First-principles data

Q: What does HSE give for substitutional Bi on the Sb site (next to 4 Ga) in Ga2AlSb3 in #157 (1/18 substitution)?
A: The theoretical widest gap in the density of states around EF is 0.654 eV and the theoretical ε(lowest unoccupied) − ε(highest occupied) is 0.654 eV.

Q: What does HSE give for MnHgC4N4S4 in #82?
A: The theoretical widest gap in the density of states around EF is 3.382 eV, the theoretical ε(lowest unoccupied) − ε(highest occupied) is 3.382 eV and the largest atomic spin magnetic moment is 4.476 μB.

Task: estimate the evGW0@r2SCAN result for substitutional Cd on the Ni site in CdI2-type NiO2 (dopant: Cd, 16.7%) (remark: doubtful).
Answer: theoretical widest gap in the density of states around EF 0.907 eV

Q: What does DSH give for a neutral Sn self-interstitial in Zn2SnSe4 in #111 (28-site supercell)?
A: The theoretical widest gap in the density of states around EF is 0.759 eV and the theoretical ε(lowest unoccupied) − ε(highest occupied) is 0.759 eV.

Q: What does DFT-LDA give for substitutional Ca on the Mg site (site 1 of 2) in Mg3VO4 in #65 (1/12 substitution)?
A: The theoretical widest gap in the density of states around EF is 0.288 eV and the theoretical ε(lowest unoccupied) − ε(highest occupied) is 0.288 eV.

Q: What does HSE give for substitutional Ga on the Ge site in chalcopyrite MgGeP2 (1/10 substitution)?
A: The theoretical widest gap in the density of states around EF is 2.081 eV and the theoretical ε(lowest unoccupied) − ε(highest occupied) is 0.000 eV.
Measurements on undoped MgGeP2 (sphalerite, F-43m) find a band gap of 2.0 eV.

Q: What does HSE give for Ca4NiO6 in #167?
A: The theoretical widest gap in the density of states around EF is 2.948 eV and the theoretical ε(lowest unoccupied) − ε(highest occupied) is 2.948 eV.

Q: What does HSE give for substitutional Pd on the Ni site (site 2 of 3) in Ba6Ni5O15 in #155 (1/5 substitution)?
A: The theoretical widest gap in the density of states around EF is 2.437 eV, the theoretical ε(lowest unoccupied) − ε(highest occupied) is 2.437 eV, the net μ_spin per cell is 2 μB and the largest atomic spin magnetic moment is 1.700 μB.

Q: What does HSE give for Hf substituting for Ti in Zn2TiO4 in P4322 (1 in 4)?
A: The theoretical widest gap in the density of states around EF is 4.233 eV and the theoretical ε(lowest unoccupied) − ε(highest occupied) is 4.233 eV.
Experiment gives undoped Zn2TiO4 (cubic inverse spinel, Fd-3m) an optical gap of 3.56 eV (direct Tauc plot, phase assigned within multiphase powder, diffuse reflectance Tauc plot).

Q: What does evGW0@r2SCAN give for a neutral vacant O site (site 1 of 4) in Sr3Al2Hf3O12 in #146 (40-site supercell) (remark: doubtful)?
A: The theoretical widest gap in the density of states around EF is 3.880 eV.

Task: estimate the HSE result for Zn8Se3Te5 in #156.
Answer: theoretical widest gap in the density of states around EF 1.509 eV and theoretical ε(lowest unoccupied) − ε(highest occupied) 1.509 eV

Q: What does HSE give for a neutral As antisite on the P site in InAl3PAs3 in #25 (32-site supercell)?
A: The theoretical widest gap in the density of states around EF is 1.918 eV and the theoretical ε(lowest unoccupied) − ε(highest occupied) is 1.918 eV.

Task: estimate the r2SCAN0 result for a neutral Te-on-S antisite (site 2 of 3) in Cd2Hg2S3Te in Pm (32-atom cell).
Answer: theoretical widest gap in the density of states around EF 1.475 eV and theoretical ε(lowest unoccupied) − ε(highest occupied) 1.475 eV

Task: estimate the DFT-LDA result for Ba2ZrSnO6 in #225.
Answer: theoretical widest gap in the density of states around EF 4.080 eV and theoretical ε(lowest unoccupied) − ε(highest occupied) 4.080 eV
Experimentally, BaZr0.5Sn0.5O3 (alloy, Pm-3m) has a band gap of 4.2 eV (UV-vis diffuse reflectance at room temperature).

Task: estimate the DFT-LDA result for GaS in #166.
Answer: theoretical widest gap in the density of states around EF 1.383 eV and theoretical ε(lowest unoccupied) − ε(highest occupied) 1.383 eV
Experiment gives GaS (3-layer polytype, R-3m) a band gap of 2.55 eV (film, room-temperature photoluminescence).

Q: What does DD-RSH-CAM give for Mg3Cd2HgS6 in Cm?
A: The theoretical widest gap in the density of states around EF is 3.192 eV and the theoretical ε(lowest unoccupied) − ε(highest occupied) is 3.192 eV.

Q: What does r2SCAN50 give for Sc5AlN6 in #65?
A: The theoretical widest gap in the density of states around EF is 4.003 eV and the theoretical ε(lowest unoccupied) − ε(highest occupied) is 4.003 eV.

Q: What does HSE give for substitutional Nb on the Zn site in stannite Cu2ZnGeTe4 (1/5 substitution) (remark: doubtful)?
A: The theoretical widest gap in the density of states around EF is 0.549 eV and the theoretical ε(lowest unoccupied) − ε(highest occupied) is 0.000 eV.

Task: estimate the HSE result for LaAsO4 in #88.
Answer: theoretical widest gap in the density of states around EF 6.352 eV and theoretical ε(lowest unoccupied) − ε(highest occupied) 6.352 eV

Task: estimate the HSE result for RbYIn2Cl6 in #146.
Answer: theoretical widest gap in the density of states around EF 4.313 eV and theoretical ε(lowest unoccupied) − ε(highest occupied) 4.313 eV

Q: What does HSE12s give for substitutional Sn on the P site (site 2 of 2) in In3PSb2 in #156 (1/6 substitution)?
A: The theoretical widest gap in the density of states around EF is 0.277 eV and the theoretical ε(lowest unoccupied) − ε(highest occupied) is 0.000 eV.

Q: What does DD-PBE0 give for Lu substituting for Y (site 1 of 2) in hexagonal YGaO3 in P63cm (1 in 6)?
A: The theoretical widest gap in the density of states around EF is 5.495 eV and the theoretical ε(lowest unoccupied) − ε(highest occupied) is 5.495 eV.

Task: estimate the r2SCANh result for a neutral Te antisite on the S site in Cd4SSe2Te in #38 (32-site supercell).
Answer: theoretical widest gap in the density of states around EF 1.285 eV and theoretical ε(lowest unoccupied) − ε(highest occupied) 1.285 eV

Q: What does HSE give for a neutral Se vacancy (site 1 of 2) in Zn4SSe3 in I-42m (32-atom cell)?
A: The theoretical widest gap in the density of states around EF is 2.413 eV and the theoretical ε(lowest unoccupied) − ε(highest occupied) is 2.413 eV.

Task: estimate the HSE result for W2Se3Te in #156.
Answer: theoretical widest gap in the density of states around EF 0.933 eV and theoretical ε(lowest unoccupied) − ε(highest occupied) 0.933 eV

Task: estimate the HSE result for substitutional Rh on the Sc site in delafossite ScCuO2 in #166 (1/7 substitution).
Answer: theoretical widest gap in the density of states around EF 3.330 eV and theoretical ε(lowest unoccupied) − ε(highest occupied) 3.330 eV
In the lab, undoped ScCuO2 (3-layer polytype, R-3m) shows an optical gap of 3.88 eV (powder, UV-vis absorption spectra).

Task: estimate the r²SCAN result for Ta substituting for W (site 1 of 3) in WSe2 in P-6m2 (1 in 12).
Answer: theoretical widest gap in the density of states around EF 0.922 eV and theoretical ε(lowest unoccupied) − ε(highest occupied) 0.000 eV
Experiment gives WSe2 (P-6m2) an optical gap of 1.65 eV (film, 1 layer, A exciton absorption peak).

Task: estimate the TASK result for a neutral As antisite on the In site (next to 3 As and 1 P) in InAl2PAs2 in #156 (48-site supercell).
Answer: theoretical widest gap in the density of states around EF 1.003 eV and theoretical ε(lowest unoccupied) − ε(highest occupied) 1.003 eV

Q: What does HSE give for a neutral Sn antisite on the Cd site in ilmenite CdSnO3 (40-site supercell)?
A: The theoretical widest gap in the density of states around EF is 1.857 eV and the theoretical ε(lowest unoccupied) − ε(highest occupied) is 1.283 eV.
Measurements on undoped CdSnO3 (ilmenite, R-3) find a band gap of 3.07 eV.

Task: estimate the HSE result for a neutral Sc vacancy in SrSc2O4 in Cmcm (42-atom cell).
Answer: theoretical widest gap in the density of states around EF 2.214 eV, theoretical ε(lowest unoccupied) − ε(highest occupied) 0.029 eV, net μ_spin per cell 3 μB and largest atomic spin magnetic moment 0.724 μB

Task: estimate the HSE result for substitutional Nb on the Ag site in delafossite AgInO2 in #166 (1/7 substitution) (remark: doubtful: the moment doesn't fit the electron count, so bands are partly filled on this k-mesh).
Answer: theoretical widest gap in the density of states around EF 0.908 eV, theoretical ε(lowest unoccupied) − ε(highest occupied) 0.000 eV, net μ_spin per cell 2.252 μB and largest atomic spin magnetic moment 1.485 μB
As measured, undoped AgInO2 (3-layer polytype, R-3m) has a band gap of 2.1 eV (powder, diffuse reflectance).

Task: estimate the HSE result for substitutional Al on the Zn site in HgZnS2 in #26 (1/8 substitution).
Answer: theoretical widest gap in the density of states around EF 1.529 eV and theoretical ε(lowest unoccupied) − ε(highest occupied) 0.000 eV